First-principles data

Formula	Symmetry	System	Functional	Remark	Result	observed
rhombohedral MnHgSe2	R3m, rhombohedral	-	DFT (PBE)	not the ground state	magnetic moment per atom 1.2 μB/atom	-
trigonal ordered Sn0.625Si0.375	P3m1, trigonal	external pressure of 2 GPa	DFT (PBEsol)	-	mean density of states in a window of roughly ±0.2 eV centred on EF 0.188 states/eV per atom	-
tetragonal HgBeS2	P4/mmm, tetragonal	-	PET-OMAD-S (machine-learned potential)	-	incompressibility 92 GPa	-
rhombohedral In2B3PSb4	R3m, rhombohedral	-	DFT (PBE)	-	theoretical density 5.808 g/cm3; average nearest-neighbor distance ⟨dNN⟩ 2.342 Å; cell length a 3.408 Å; length of lattice vector c 66.51 Å; average first-shell bond length around the B site 2.151 Å	-
MgAgAs-type LuNiSb	-	ε_biax = +1.2% in the (111) plane	MACE-MPA-0 (machine-learned potential)	without LO-TO splitting	highest Γ-point phonon frequency 184 cm-1	-
rhombohedral LiCd5O3F5	R3m, rhombohedral	ε_biax = -0.5% in the (0001) plane	SevenNet-l3i5+D3(BJ) (machine-learned potential)	-	energy relative to the unstrained structure 0.252 meV/atom; average in-plane stress (σxx + σyy)/2 (tensile > 0) -0.532 GPa	-
monoclinic HfNbSi2O8	P2, monoclinic	-	DFT (r2SCAN)	doubtful	mean density of states in a window of roughly ±0.4 eV centred on EF 0.310 states/eV per atom	-
trigonal Mg3S2Te	P3m1, trigonal	-	DFT (LDA)	-	volume 25 Å3/atom	-
CaFe2In3Al6	P6/mmm	-	DFT (PBE)	-	largest atomic spin magnetic moment 0.000 μB	-
hcp magnesium	-	(11-20) plane strained biaxially by -2.4%, remaining dimensions unchanged	DFT (PBEsol)	-	lowest q = 0 optical phonon frequency ν_opt (minus sign if imaginary) 133.9 cm-1	-
Ag2Cu2In3Sn	Pmm2	-	DFT (PBE)	-	mean density of states in a window of roughly ±0.2 eV centred on EF 0.326 states/eV per atom	-
zinc-blende SiGe	F-43m	-	DFT (PBEsol)	-	volume 21 Å3/atom	-
rhombohedral ordered Sn0.3Ge0.7	R3m, rhombohedral	-	GFN1-xTB (tight binding)	-	incompressibility 61 GPa	-
α-gallium oxide	R-3c, rhombohedral	ε_biax = -1.5% in the (11-20) plane	DFT (PBE)	-	cell length a 5.024 Å; length of lattice vector c 13.44 Å; theoretical density 6.275 g/cm3; average nearest-neighbor distance ⟨dNN⟩ 1.936 Å; minimum first-shell coordination distance d_min of Ga 1.933 Å; longest Ga bond length in the first coordination shell 2.116 Å	unstrained Ga2O3 (corundum, R-3c): a = 4.982, c = 13.439 Å; unstrained Ga2O3 (α, R-3c): density = 6.46 g/cm³
CsLi3S2	P-3m1	-	PET-OMAD-S (machine-learned potential)	-	incompressibility 9 GPa	-
L10 AgAu	-	+1% [100] uniaxial strain	DFT (r2SCAN)	-	length of lattice vector c 4.152 Å; theoretical density 14.53 g/cm3; average nearest-neighbor distance ⟨dNN⟩ 2.881 Å; minimum first-shell coordination distance d_min of Ag 2.881 Å; longest Ag bond length in the first coordination shell 2.917 Å; average lateral strain -0.418 %	-
hexagonal NbMoS4	P-6m2, hexagonal	+1.5% [11-20] uniaxial strain	PBE+D3(BJ)	-	volume 18 Å3/atom	-
tetragonal TiMoCu2	P4mm, tetragonal	-	SevenNet-0 (machine-learned potential)	doubtful: it relaxed to a cell whose proportions differ from the given one's by over 8%	lowest q = 0 optical phonon frequency ν_opt (minus sign if imaginary) 126.2 cm-1	-
wurtzite mercury sulfide	P63mc, hexagonal	-1.2% [11-20] uniaxial strain	Stillinger-Weber (force field)	-	volume 25 Å3/atom	unstrained HgS (F-43m): volume = 25.05 Å³/atom (diffraction)
trigonal InGa2Sb2As	P3m1, trigonal	external pressure of 6 GPa	r²SCAN+D3(BJ)	-	mh* (harmonic average over directions) 0.112 m₀	-
α-quartz silica	-	+0.75% [0001] uniaxial strain	MACE-MPA-0 (machine-learned potential)	-	energy relative to the unstrained structure 0.211 meV/atom; uniaxial stress σ (positive in tension) 0.676 GPa	-
ZB indium arsenide	-	ε_biax = -1% in the (001) plane	GFN1-xTB (tight binding)	-	lowest q = 0 optical phonon frequency ν_opt (minus sign if imaginary) 230.0 cm-1	-
FeB-type manganese monoboride	Pnma, orthorhombic	+2% [100] uniaxial strain	DFT (PBE)	-	mean density of states in a window of roughly ±0.2 eV centred on EF 0.497 states/eV per atom; spin polarisation of the electronic states near the Fermi level 29.15 %; largest atomic spin magnetic moment 1.969 μB; energy relative to the unstrained structure 3.020 meV/atom; uniaxial stress σ (positive in tension) 5.901 GPa	-
NaCuS	P4/nmm	+3% biaxial strain in the (001) plane	DFT (PBEsol)	-	εzz (z normal to the (001) plane) -2.545 %	-
tetragonal TiMoCoAu	P4mm, tetragonal	ε_biax = -1.6% in the (001) plane	DFT (PBE)	-	volume 15 Å3/atom	-
Hf3ZrCN3	R3m	-1% uniaxial strain along [0001]	PET-OMat-S (machine-learned potential)	-	volume 12 Å3/atom	-
hexagonal boron phosphide	P63/mmc, hexagonal	-	r²SCAN+rVV10	-	ΔEf -0.1 eV atom⁻¹	BP (phase not stated): formation enthalpy = -27.6 kcal/mol (298 K, crystalline, fluorine bomb calorimetry)
hexagonal W2MoN3	P-6m2, hexagonal	-	PET-MAD-S 1.6 (machine-learned potential)	-	ΔEf -0.3 eV atom⁻¹	-
tetragonal NbRh	P4/mmm, tetragonal	-	optB88-vdW	-	volume 16 Å3/atom	volume = 15.38 Å³/atom (diffraction)
TiCoPtAl	Pmmm	-	LAK	doubtful: it includes the strain energy of another functional's geometry	ΔEf -0.7 eV atom⁻¹	-
hexagonal silicon carbide	P63/mmc, hexagonal	-	GFN1-xTB (tight binding)	-	structural energy difference relative to the P63mc form 853.9 meV/atom	-
orthorhombic Cs2TeSe2	Cmc21, orthorhombic	-0.8% [010] uniaxial strain	DFT (PBE)	-	longest Cs bond length in the first coordination shell 4.215 Å; average lateral strain 0.251 %	-